Simulation summary

HfN (10-10) (space group P63/mmc, hexagonal), 8.1 Å film by LDA → work function 3.31 eV; vs measured: HfN (Fm-3m): work function = 3.7 eV
Ti4InAlC2 (space group P-6m2), neutral Ti vacancy (site 2 of 2), 32-atom cell by PBE → density of states within about 0.4 eV of the Fermi level 0.528 states/eV per atom
Sc3B5As4P4 (space group Pm) by PET-OMat-S (machine-learned potential) → shear modulus (Hill average) 17.55 GPa, Young's modulus (Hill average) 43.33 GPa, highest zone-centre vibration of the computed cell 829.9 cm⁻¹
Ga3Al2P3As2 (space group Cm), Hg substituting for Ga (next to 3 As and 1 P), 11.1% Hg by PBE → lattice constant a 13.21 Å, lattice constant b 3.938 Å, lattice constant c 9.782 Å, mean distance from the doped site to its 4 nearest neighbours 2.602 Å, change in volume per atom 1.294 %
MoGeSi (space group I4mm), W substituting for Mo, 1 in 9 by PBE → density of states within about 0.4 eV of the Fermi level 0.179 states/eV per atom
AgGaBr4 (space group C2/m, monoclinic), ultrathin sheet, 1 layer by PBE+D3(BJ) → computed band gap 1.43 eV
SrFe2As2 (space group I4/mmm, tetragonal) by PBE (remark: doubtful) → volume 18.3 Å³ per atom; vs measured: volume = 19.04 Å³/atom (diffraction)
ε-Au3In (100), 7.0 Å film by PBEsol → density of states within about 0.2 eV of the Fermi level 0.426 states/eV per atom
α-Li2O (111), 15.9 Å film by MACE-MPA-0 (machine-learned potential) → surface energy 0.43 J/m²
GeSiO4 (001) (space group P21, monoclinic), 21.4 Å film by HSE06@PBE → electron affinity 5.05 eV
CdAs2O6 (11-20) (space group P-31m, trigonal), 7.3 Å film by PBEsol → ionization energy 7.67 eV
β-Li2SO4 (001) (space group P21/c, monoclinic), 8.0 Å film by HSE06@PBE → computed band gap 7.41 eV
PaCl5 (space group C2/c), Hf substituting for Pa, 16.7% Hf by rVV10 → lattice constant a 7.751 Å, lattice constant b 11.15 Å, lattice constant c 8.428 Å, mean distance from the doped site to its 7 nearest neighbours 2.558 Å, change in volume per atom -1.918 %
IrPdGe (space group P4/nmm, tetragonal) by PBE → density of states within about 0.4 eV of the Fermi level 0.656 states/eV per atom
Be3CuO4 (space group Amm2, orthorhombic), Cl_O defect (next to 4 Be), 1 in 16 by PBE → net spin moment of the cell 2.953 μB, largest spin moment on one atom 0.483 μB
YCl, S_Cl defect in a sheet, 12.5% S by PBE (remark: doubtful) → density of states within about 0.4 eV of the Fermi level 1.081 states/eV per atom